DFT results

Experimentally, Sb2O3 (Fd-3m) has a volume of 17.17 Å³/atom (diffraction). Calculations on antimony trioxide (Sb2O3) (No. 167) with r2SCAN meta-GGA yield a mean atomic volume of 22.4 Å3/atom.
Calculations on barium platinate (BaPtO3) (No. 194) with r2SCAN meta-GGA yield a mean atomic volume of 14.1 Å3/atom.
With r2SCAN meta-GGA, we obtain for Ba3GaN3 (No. 12) a mean atomic volume of 19.9 Å3/atom.
With r2SCAN meta-GGA, we obtain for sodium tetrasilicate (Na2Si4O9) (No. 12) a mean atomic volume of 14.1 Å3/atom.
Calculations on TlIn5GaO9F3 (No. 1) with r2SCAN+rVV10 yield a mean atomic volume of 12.4 Å3/atom.
With r2SCAN+rVV10, we obtain for BaSb2Te4 (P63mc) a mean atomic volume of 36.0 Å3/atom.
Experimentally, MgV2O4 (Fd-3m) has a volume of 10.66 Å³/atom (diffraction). With SCAN, we obtain for magnesiocoulsonite (MgV2O4) a mean atomic volume of 10.6 Å3/atom.
Calculations on Cu2SiSe3 (No. 144) with HSE06 hybrid DFT yield a mean atomic volume of 21.0 Å3/atom.
Calculations on ZnNb4S8 (No. 186) with r2SCAN meta-GGA yield a mean atomic volume of 20.2 Å3/atom.
With r2SCAN meta-GGA, we obtain for CuAlMo2O8 (No. 2) a mean atomic volume of 15.0 Å3/atom.
In experiments on Li2CuP (P-3m1), the volume is 13.68 Å³/atom (diffraction). Calculations on Li2CuP (No. 216) with HSE06 hybrid DFT yield a mean atomic volume of 12.0 Å3/atom.
Calculations on Sc24Mg8B32F3 (P3m1) with r2SCAN meta-GGA yield a mean atomic volume of 13.1 Å3/atom.